First-principles data

## SnGeO4 in Cmmm, +0.5% uniaxial strain along [100]
PBE results
lattice constant a: 6.560 Å
lattice constant b: 6.650 Å
lattice constant c: 3.080 Å
density: 6.313 g/cm³
mean distance to the nearest neighbour: 1.956 Å
shortest distance from Ge to its first shell of neighbours: 1.919 Å

## trigonal ordered Mg0.5Zn0.5O in P3m1, no. 156, +1.5% biaxial strain in the (0001) plane
mBJ results
hole mass (harmonic mean over directions): 1.532 m_e

## rhombohedral CuScTe2 in R-3m, no. 166
PET-OMAD-S (machine-learned potential) results
shear modulus (Hill average): 22.92 GPa
Young's modulus (Hill average): 61.57 GPa
Poisson's ratio (Hill average): 0.343
longitudinal speed of sound in a polycrystal: 3.840 km/s
transverse speed of sound in a polycrystal: 1.877 km/s
elastic Debye temperature: 220.1 K

## tetragonal Ba2HfTiO6 in P4/mmm, no. 123, at 8 GPa
vdW-DF results
electron effective mass: 0.70 electron masses

## Hf3Ge3N8 in P-6
r2SCAN results
density: 7.043 g/cm³
mean distance to the nearest neighbour: 1.902 Å
lattice constant a: 8.510 Å
lattice constant c: 3.254 Å
mean distance from the Hf site to its 4 nearest neighbours: 2.022 Å

## δ′-niobium mononitride in P6_3/mmc, no. 194
LDA results
volume: 10.2 Å³ per atom
measured: volume = 10.55 Å³/atom (diffraction)

## tetragonal Ba2RuTaO6 in P4/mmm, no. 123, +2.4% biaxial strain in the (001) plane
PBEsol results
lattice constant a: 4.152 Å
lattice constant c: 7.955 Å
density: 7.903 g/cm³
mean distance to the nearest neighbour: 2.171 Å
shortest distance from O to its first shell of neighbours: 1.943 Å
longest distance from O to its first shell of neighbours: 2.076 Å

## WNi in P4/mmm, -1.2% biaxial strain in the (001) plane
r2SCAN results
mean Fermi velocity: 4.031 10⁵ m/s